Simulation summary

PET-OMat-S (machine-learned potential) predicts that CoNiSi (space group P6_3/mmc, No. 194) has an energy of formation of -0.44 eV per atom.
GGA-PBEsol gives In4GaYN6 (space group Cm, No. 8) an energy of formation of -0.37 eV per atom.
GGA-PBEsol predicts that Ni2PBr (space group P-4m2) has an energy of formation of -0.11 eV per atom.
MACE-MPA-0 (machine-learned potential) predicts that CdSnO2 (space group P4mm, No. 99) (remark: doubtful: it includes the strain energy of another functional's geometry) has an energy of formation of -1.11 eV per atom.
PET-MAD-S 1.6 (machine-learned potential) gives AuSbSSe (space group R3m, No. 160) (remark: doubtful: it includes the strain energy of another functional's geometry) an energy of formation of 0.14 eV per atom.
SevenNet-0+D3(BJ) (machine-learned potential) gives YGaAl2N4 (space group P-42m, No. 111) an energy of formation of -1.14 eV per atom.
rVV10 gives SnZnS2 (space group P-6m2) an energy of formation of -0.56 eV per atom.
PET-OMat-S (machine-learned potential) gives a 2D sheet of GeSc2Se2Te2 an energy of formation of -1.08 eV per atom.
GGA-PBE gives HfTa3O8 (space group Cmmm, No. 65) (remark: doubtful: it includes the strain energy of another functional's geometry) an energy of formation of -2.56 eV per atom.
PET-OMat-S (machine-learned potential) gives CuInSe2 (space group R3m) an energy of formation of -0.39 eV per atom. In the lab, CuInSe2 (I-42d) shows a formation enthalpy of -200 kJ/mol.
r²SCAN gives CoSBr (space group Pmmn, No. 59) (remark: doubtful: it includes the strain energy of another functional's geometry) an energy of formation of -0.57 eV per atom.
GGA-PBEsol gives MgCd2HgS4 (space group P3m1, No. 156) an energy of formation of -0.70 eV per atom.
GGA-PBEsol gives MgCdZn2O4 (space group P3m1, No. 156) an energy of formation of -1.65 eV per atom.
GGA-PBEsol gives lithium arsenide (space group P6_3/mmc, No. 194) an energy of formation of -0.71 eV per atom. When it is measured, the formation enthalpy is -340 kJ/mol.
RPBE gives PZT 50/50 (space group Amm2, No. 38) (remark: doubtful: it includes the strain energy of another functional's geometry) an energy of formation of -2.22 eV per atom.
GGA-PBEsol predicts that CsInMo2O8 (space group P-3m1, No. 164) has an energy of formation of -2.05 eV per atom.
GGA-PBEsol gives BaSb2 (space group Cmmm) an energy of formation of -0.70 eV per atom.
r²SCAN gives GaAlO3 (space group R3, No. 146) an energy of formation of -2.61 eV per atom.
PET-OMat-S (machine-learned potential) gives LiPdSi2 (space group Cmcm) an energy of formation of -0.32 eV per atom.
GGA-PBEsol predicts that HfTiO4 (space group I41/a) has an energy of formation of -3.40 eV per atom. Experiment gives HfTiO4 (orthorhombic alpha-PbO2 type, disordered, Pbcn) a formation enthalpy of -2034 kJ/mol (powder, 298 K, oxide-melt solution calorimetry with tabulated oxide enthalpies).
PET-OMAD-S (machine-learned potential) predicts that Li2ScTaTe4 (space group P2/m, No. 10) has an energy of formation of -0.81 eV per atom.
r²SCAN gives Hf3Nb3Al6C10 (space group P-3m1, No. 164) (remark: doubtful: it includes the strain energy of another functional's geometry) an energy of formation of -0.61 eV per atom.
rSCAN predicts that BiNbO4 (space group Cmmm) (remark: doubtful: it includes the strain energy of another functional's geometry) has an energy of formation of -2.10 eV per atom.
PBE+D3 predicts that Zn2SSe (space group P3m1, No. 156) has an energy of formation of -0.78 eV per atom.